DFT results

Formula, Symmetry, Case, Functional, Result, measured
bulk Janus 3R-MoSSe, -, external pressure of 6 GPa, vdW-DF2, calculated minimum vertical band gap 1.675 eV, -
t-lanthanum orthovanadate, -, uniaxial strain ∥ [001]: +1%, HSE06, calculated minimum vertical band gap 4.564 eV, -
Be3Hg2ZnS6, No. 156, "-3.6% biaxial strain in (0001), no Poisson relaxation", HSE06, calculated minimum vertical band gap 0.809 eV, -
InAlTe3, No. 36, -, HSE06+D3(BJ), calculated minimum vertical band gap 1.242 eV; hole effective mass m_h* harmonically averaged over directions 0.392 m_e; Voigt–Reuss–Hill shear modulus 11.97 GPa; Young's modulus E in the Hill approximation 32.24 GPa; Poisson's ratio (Voigt–Reuss–Hill average) 0.346, -
Sr3AsCl3, No. 221, -, N12, calculated minimum vertical band gap 1.681 eV, -
CdI2-type stannic selenide, -, "uniaxial ε_[1-100] = +2.25%, ε_⊥ = 0", HSE12, calculated minimum vertical band gap 1.954 eV, unstrained SnSe2 (P-3m1): smallest direct gap = 1.62 eV (optical measurement)
CdZnGe2SbP3, No. 1, external pressure of 8 GPa, r²SCAN, calculated minimum vertical band gap 1.031 eV, -
Ca2TeH2, No. 139, -, HSE06, calculated minimum vertical band gap 2.590 eV, -
Mg2CdZnO4, No. 115, "(001) biaxial strain, ε = +2%", rMS-RPBEl, calculated minimum vertical band gap 1.572 eV, -
Ca2AuAs, No. 160, with the lattice vectors of Ba2AuAs, GW (G₀W₀@r²SCAN), calculated minimum vertical band gap 1.940 eV, -
Zn6S5Te, Cm, "+2% uniaxial strain along [010], other dimensions held", DD-RSH-CAM, calculated minimum vertical band gap 2.306 eV, -
TeI3, No. 8, -, HSE06+D3, calculated minimum vertical band gap 1.939 eV, -
zinc-blende magnesium telluride, -, uniaxial strain ∥ [110]: +1.2%, LC-ωPBE, calculated minimum vertical band gap 7.809 eV, unstrained MgTe (F-43m): band gap = 3.6 eV
AgHg2GaSe4, I-42m, on the lattice of AgCd2GaSe4, revM11, calculated minimum vertical band gap 4.613 eV, -
BiSbSTe2, No. 8, "uniaxial ε_[010] = +2%, ε_⊥ = 0", HSE06+D3(BJ), calculated minimum vertical band gap 0.751 eV, -
rock-salt cadmium monoxide, -, uniaxial strain ∥ [001]: -1.6%, HSE06, "calculated minimum vertical band gap 2.272 eV; ΔE vs. the undeformed cell 1.433 meV per atom; uniaxial stress (+ tensile, − compressive) -2.243 GPa", "CdO (Fm-3m): smallest direct gap = 2.22 eV (polycrystal, optical, degenerate n-type, annealed at 800 C, Burstein shifted, photocurrent spectroscopy)"